First-principles data

At the DFT-PBE level, a (10-10) slab of 2H-GaCuO2 (13.1-Å-thick slab) shows an ionization energy of 5.08 eV.

According to PBE0@PBE, an ultrathin sheet of W2S3Se (space group P2/m, monoclinic) (1L) (remark: doubtful) has an ionization energy of 6.34 eV.

Measurements on the (111) surface of Cu2O (Pn-3m) find an ionisation energy of 5.54 eV (cuprite, simple cubic, (111) face, 300 K, photoemission with 6 eV laser light). At the PBEsol+D3 level, a (111) slab of cuprite dicopper oxide (7.4-Å-thick slab) shows an ionization energy of 5.02 eV.

In the lab, GaN (P63mc) shows an ionisation energy of 7.5 eV (p-type; sum of electron affinity and band gap). According to PBE+D4, the (10-10) surface of wurtzite GaN (space group P63mc) (8.4 Å film) has an ionization energy of 5.63 eV.

According to revPBE, the (11-20) surface of Cd2SeTe (space group P3m1) (9.1 Å film) has an ionization energy of 5.51 eV.

According to DFT-PBEsol, a (100) slab of hafnium zirconate (space group P21, monoclinic) (10.1-Å-thick slab) has an ionization energy of 7.10 eV.

According to DFT-PBE, a (100) slab of aluminum orthotantalate (space group C2/m, monoclinic) (11.6-Å-thick slab) has an ionization energy of 7.63 eV.

According to DFT-PBEsol, a (010) slab of InGa2As3 (space group Cmc21, orthorhombic) (7.1-Å-thick slab) has an ionization energy of 4.95 eV.

According to revTPSS, a (100) slab of Pb2SnSeTe2 (space group Imm2, orthorhombic) (8.9-Å-thick slab) has an ionization energy of 4.39 eV.

At the WC level, the (11-20) surface of Mg2Zn3S5 (space group R3m) (5.8 Å film) shows an ionization energy of 6.11 eV.

In experiments on GaSe (P-6m2), the ionisation energy is 5.4 eV (ultraviolet photoemission in ultrahigh vacuum). At the DFT (LDA) level, an ultrathin sheet of beta-gallium monoselenide (space group P63/mmc, hexagonal) (2 layers thick) shows an ionization energy of 5.65 eV.

At the PW91 level, a (311) slab of gray tin (elemental tin) (H-terminated 11.8 Å slab) shows an ionization energy of 4.74 eV.

According to DFT-HSE06, a (001) slab of dicopper sulfide (space group P43212, tetragonal) (5.2-Å-thick slab) has an ionization energy of 5.29 eV.

According to DFT-PBEsol, an ultrathin sheet of diarsenic trisulfide (space group P21/c, monoclinic) (1L) has an ionization energy of 5.86 eV.

At the DFT-PBEsol level, a (11-20) slab of cadmium silicon diarsenide (space group R3m, rhombohedral) (4.1-Å-thick slab) shows an ionization energy of 5.44 eV.

According to DFT-PBE, a (10-10) slab of Zn2SSe (space group P63mc, hexagonal) (6.8-Å-thick slab) has an ionization energy of 5.64 eV.